Computed values

compound; symmetry; system; theory; remark; calculated band gap [eV]; measured
ordered MgS₀.₆Se₀.₄; Cm, #8; (001) plane strained biaxially by -2.4%; hybrid DFT (HSE06); -; 3.83; -
Fr₂Li₃Br₅; C2/m, #12; -; hybrid DFT (HSE06); -; 5.26; -
Cd₅MgS₄Te₂; P3m1, #156; -; hybrid DFT (HSE06); -; 0.78; -
HfZrCO; R3m, #160; -; HSEsol+SOC; -; 0.00; -
ZrFeRhGa; F4̄3m, #216; (001) plane strained biaxially by -0.75%; HSEsol; doubtful; 0.75; -
Sr₂ZrMnO₆; Fm3̄m, #225; -; hybrid DFT (HSE06); not the ground state; 3.43; -
BeO; Pm-3n; -; DFT (r2SCAN); -; 5.78; BeO (P63mc): band gap 10.6 eV
NH₄At; Imm2, #44; -; PBEsol0; -; 4.45; -
CsBrF₂; P6₃/mmc, #194; -; hybrid DFT (HSE06); -; 4.91; -
BaP₄; P2₁/c, #14; -; hybrid DFT (HSE06); -; 0.62; -
KSrRhH₆; F4̄3m, #216; (110) plane strained biaxially by +3%; PBEsol+DMFT; -; 2.76; -
HfSnS₃Te; P3m1, #156; -; DFT (r2SCAN); -; 0.00; -
MgScGa₂; P4/mmm, #123; -; HISS; -; 0.00; -
lanthanum scandium oxide; P6̄m2, #187; keeping the LaYO₃ lattice; PBE0; -; 3.63; unstrained LaScO3 (Pnma): band gap 6.0 eV (onset of optical conductivity)
YVO4; P2/c; on the lattice of InVO4; r2SCAN+rVV10; -; 2.58; unstrained YVO4 (I41/amd): optical gap 4.0 eV (approximate absorption edge)
CoPdP; P4/nmm, #129; -; HISS+SOC; -; 0.00; -
Cd₂ZnSe₃; Cc, #9; -; DD-PBE0; -; 1.63; Cd2ZnSe3 (alloy, P63mc): band gap 1.99 eV (295 K, photoluminescence)
Mg₂Hg₃S₄Te; R3m, #160; -; r2SCAN+SOC; -; 0.00; -
AuAgIn3Sn; Pmm2; at 3 GPa; DFT (r2SCAN); -; 0.00; -
ε-dititanium nitride; P4₂/mnm, #136; (110) plane strained biaxially by -2%; hybrid DFT (HSE06); -; 0.00; -
CdSiPBi; I2₁2₁2₁, #24; -; hybrid DFT (HSE06); -; 0.35; -
CoFCl; P2₁/m, #11; -; HISS; -; 5.55; -
half-Heusler niobium iron antimonide; -; -; HSEsol+SOC; -; 1.23; band gap 0.41 eV (room-temperature FTIR reflectance)
CoNi3Ga4Ge4; I-42m; -3.6% uniaxial strain along [110]; DFT (r2SCAN); -; 0.00; -